Calculated properties

Co₂CuS₄Sc in P4/mmm / DFT (PBEsol) / average DOS within approximately ±0.2 eV of the Fermi level 0.764 states/eV per atom / spin polarization near the Fermi level -2.71 % / highest spin magnetic moment among all atomic sites 0.549 μB
matlockite-type ClFSr in P4/nmm / DFT (PBE) / C33 63.97 GPa / C44 23.78 GPa / Voigt-Reuss-Hill Poisson ratio ν_VRH 0.292 / longitudinal sound speed in the polycrystalline material 4.476 km s⁻¹ / transverse sound velocity vt of the polycrystalline aggregate 2.426 km s⁻¹ / Debye characteristic temperature from elastic data 294.9 K; vs experiment: C33 76.8 GPa (ultrasonic and Brillouin scattering), C44 28.7 GPa (ultrasonic and Brillouin scattering)
Ga₂In₂SSe₃, ultrathin sheet, -0.75% equibiaxial in-plane strain / GLLB-SC (remark: doubtful) / harmonic average of the effective mass of holes over crystal directions 2.929 m_e
body-centered cubic aluminum / PET-MAD-S 1.6 (machine-learned potential) / total energy relative to the hexagonal close-packed (A3) phase 64.24 meV atom⁻¹
Ga2AlAs3 in Cm / SevenNet-0 (machine-learned potential) / energy relative to the Cm ordering with 50% unlike pairs 2.952 meV atom⁻¹
Ca₂HfSnTe₆ in P3̄m1, pressure: 3 GPa / optB86b-vdW / average DOS within approximately ±0.2 eV of the Fermi level 0.521 states/eV per atom
AlAuSe₂ in P3m1, lattice parameters set to AuGaSe₂ values / PBE+D3(BJ)+SOC / average DOS within approximately ±0.2 eV of the Fermi level 0.194 states/eV per atom / Fermi velocity averaged over the Fermi surface 3.131 10⁵ m/s
rammelsbergite (nickel diarsenide) in Pnnm / LDA (VWN) / theoretical VBM–CBM gap 0.0 eV; vs experiment: band gap 0.05 eV (β, rammelsbergite, marcasite type, ceramic, thermal gap, approximate, from data at 400-500 K, resistivity vs temperature)